Simulation summary

A neutral Ta vacancy (site 1 of 3) in Ta4As3P in C2 (32-atom cell, from the pure elements) was studied in r2SCAN, where its formation energy equals 3.45 eV.
a (110)-oriented ZB InP surface (12.6 Å film) was studied in HSE06@PBE, where its electron affinity equals 3.96 eV. Experimentally, it has an electron affinity of 4.4 eV ((110) face, derived from the photoelectric threshold).
Within rVV10, FeI2 in P-3m1 is found to have a volume of 31.7 Å³/atom.
GaScIn$_2$N$_4$ in #1 was studied in PBE, where its density equals 5.694 g/cm³, its mean distance to the nearest neighbour equals 2.056 Å, its lattice constant a equals 6.575 Å, its lattice constant b equals 6.580 Å, its lattice constant c equals 6.927 Å and its mean distance from In to its 4 nearest neighbours equals 2.172 Å.
Within PBE, C substituting for N (next to 3 Al and 3 In) in ScInAl2N4 in R3m (1 in 16) (remark: doubtful: the moment doesn't fit the electron count, so bands are partly filled on this k-mesh) is found to have a calculated widest gap near the Fermi level of 1.083 eV and a calculated gap between filled and empty levels of 0.000 eV.
ZrSnS4 in P2/m was studied in PBE+D3(BJ), where its formation energy equals -1.05 eV/atom.
Within HSE06@PBE, a freestanding sheet of claudetite I (As$_2$O$_3$) (1 layer) is found to have an ionization energy of 6.91 eV.
Within LAK, a (110)-oriented cubic GaP surface (11.7 Å film) is found to have an electron affinity of 3.99 eV. In experiments on it, the electron affinity is 3.74 eV ((110) face, photoemission ionisation energy less the band gap).
InBNSb in P3m1 (under -1.2% of biaxial strain in the (0001) plane (on the ordered crystal's own axes)) was studied in LDA, where its density of states within about 0.4 eV of the Fermi level equals 0.147 states/eV per atom.
Within HSE06@PBE, InGa$_3$Te$_2$Se$_2$ in #156 is found to have a calculated widest gap near the Fermi level of 0.401 eV and a calculated gap between filled and empty levels of 0.401 eV.
Within r2SCAN, Mg$_2$HfZrTi$_2$O$_{10}$ in #8 is found to have a hole mass (harmonic mean over directions) of 3.067 m_e and an energy of mixing from MgZrTiO5 and MgHfTiO5 in the Amm2 structure of 0.059 meV/atom.
Within PBE+D3(BJ), VW2NbS8 in Pmm2 is found to have a lattice constant a of 3.189 Å, a lattice constant b of 11.94 Å and a lattice constant c of 5.520 Å.